Computed values

CsMnBr3 [R-3m] was studied in r²SCAN+U+rVV10, where its V/N equals 31.9 A^3/atom. In experiments on CsMnBr3 (P63/mmc), the volume is 32.76 Å³/atom (diffraction). SnIn4Mg3 [C2/m, monoclinic] was studied in r2SCAN, where its V/N equals 25.2 A^3/atom. Within r2SCAN, LaNi2SnGe [P4/nmm] is found to have a V/N of 18.6 A^3/atom. Within r2SCAN, Cm2SnS5 [Pbam, orthorhombic] is found to have a V/N of 21.6 A^3/atom. Within r2SCAN, Zn3AgCa2 [Cm, monoclinic] is found to have a V/N of 21.2 A^3/atom. Within r2SCAN, YbLiAs [Pnma, orthorhombic] is found to have a V/N of 19.9 A^3/atom. Within r2SCAN, ZnCu2RuY4 [R-3m, rhombohedral] is found to have a V/N of 20.9 A^3/atom. Within r2SCAN, YAlS3 [Pnma] is found to have a V/N of 19.2 A^3/atom. CuAcPbS3 [P21/m, monoclinic] was studied in r²SCAN+rVV10, where its V/N equals 25.0 A^3/atom. C7H7N5 [P21/c] was studied in r²SCAN+rVV10, where its V/N equals 9.6 A^3/atom. Within r2SCAN, SnNi2La [Pmma, orthorhombic] is found to have a V/N of 19.8 A^3/atom. Zn5La4Ge6 [Cmc21, orthorhombic] was studied in r2SCAN, where its V/N equals 22.3 A^3/atom.